Ge3Si5 (space group Amm2) by GFN1-xTB (tight binding) -> volume 22.8 Å³ per atom
WCu (space group R-3m, rhombohedral), -2.25% biaxial strain in the (0001) plane by SevenNet-0 (machine-learned potential) -> volume 14.2 Å³ per atom
Co4NiSi10 (space group I4/m), -1.5% biaxial strain in the (001) plane by PBEsol -> volume 12.4 Å³ per atom
Li4Au2GaPb (space group R3m, rhombohedral), -1% biaxial strain in the (10-10) plane by MACE-MPA-0 (machine-learned potential) -> volume 16.8 Å³ per atom
Sr3HfTi2O9 (space group P4/mmm, tetragonal), -1% biaxial strain in the (001) plane by SevenNet-l3i5 (machine-learned potential) -> volume 12.8 Å³ per atom
bismuth(III) fluoride (space group P6_3/mmc, hexagonal) by SevenNet-0+D3(BJ) (machine-learned potential) -> volume 12.9 Å³ per atom [measured: BiF3 (Fm-3m): volume 12.09 Å³/atom (295 K, diffraction)]
PbCaFeNbO6 (space group F-43m, cubic) by r²SCAN -> volume 12.5 Å³ per atom
In5GaP6 (space group P3m1, trigonal), +1.5% uniaxial strain along [0001] by PBEsol -> volume 24.7 Å³ per atom
ilmenite-type MgSnO3 (space group R-3) by PET-MAD-S 1.6+D3(BJ) (machine-learned potential) -> volume 11.2 Å³ per atom
magnesium monoxide (space group P6_3/mmc, hexagonal) by PET-OMat-S (machine-learned potential) (remark: doubtful: it relaxed to a cell whose proportions differ from the given one's by over 8%) -> volume 20.1 Å³ per atom [measured: MgO (Fm-3m): volume 9.31 Å³/atom (296 K, diffraction)]
InGaAlP3 (space group Imm2), +2% biaxial strain in the (001) plane by MACE-MPA-0 (machine-learned potential) -> volume 23.0 Å³ per atom
gallium bismide (space group P4/nmm, tetragonal) by PBEsol -> volume 25.6 Å³ per atom